MgZnO2 [R3m], at 4 GPa
functional: DFT (PBEsol)
V/N: 11.5 Å3/atom

CdZnSn2O6 [R3], -0.8% biaxial strain in the (0001) plane
functional: DFT (PBE)
V/N: 12.6 Å3/atom

hexagonal titanium (Ti) [P6/mmm, No. 191]
functional: DFT (PBEsol)
V/N: 16.5 Å3/atom
expt.: Ti (P63/mmc): volume = 17.66 Å³/atom (diffraction)

TaVN2 [P-6]
functional: DFT (PBE)
V/N: 10.4 Å3/atom

triclinic La₄Ti₂VO₁₂ [P1̄, No. 2]
functional: PBE+U
V/N: 12.5 Å3/atom

Tl [P63/mmc], +1% biaxial strain in the (0001) plane
functional: PW91
remark: doubtful: the k-mesh, or the interpolation on it, may be too coarse
V/N: 31.3 Å3/atom
expt.: unstrained Tl (P63/mmc): volume = 28.57 Å³/atom (297 K, diffraction)

h-TiAl₂
functional: EAM (force field)
V/N: 16.6 Å3/atom
expt.: volume = 16.09 Å³/atom (diffraction)

GeHfO4 [Cmmm]
functional: MACE-MPA-0 (machine-learned potential)
V/N: 11.2 Å3/atom
expt.: GeHfO4 (I41/a): volume = 10.34 Å³/atom (diffraction)

tetragonal ordered Hf₀.₇₅Ti₀.₂₅O₂ [I4̄2m, No. 121]
functional: DFT (PBEsol)
V/N: 10.7 Å3/atom

MoCo [Pm-3m]
functional: r2SCAN meta-GGA
remark: not the ground state; doubtful
V/N: 13.5 Å3/atom

wurtzite AlP [P63mc], +2% uniaxial strain along [1-100]
functional: DFT (PBEsol)
V/N: 20.7 Å3/atom

orthorhombic TiTaHfAl₉ [Fmm2, No. 42]
functional: DFT (PBEsol)
V/N: 16.0 Å3/atom

rhombohedral Pb₂Pd₃As [R3̄m, No. 166]
functional: DFT (PBE)
V/N: 19.9 Å3/atom
expt.: Pb2Pd3As (Cmc21): volume = 19.69 Å³/atom (diffraction)

orthorhombic AgMg₂GaSe₄ [Pmn2₁, No. 31], +1.2% (010) biaxial strain
functional: CHGNet 0.3.0 (machine-learned potential)
V/N: 26.5 Å3/atom

zinc-blende gallium arsenide [F4̄3m, No. 216]
functional: MACE-MPA-0 (machine-learned potential)
V/N: 23.6 Å3/atom
expt.: volume = 22.59 Å³/atom (diffraction)

SrCaCu2Se4 [P4/mmm], -0.75% biaxial strain in the (100) plane
functional: DFT (PBE)
V/N: 24.2 Å3/atom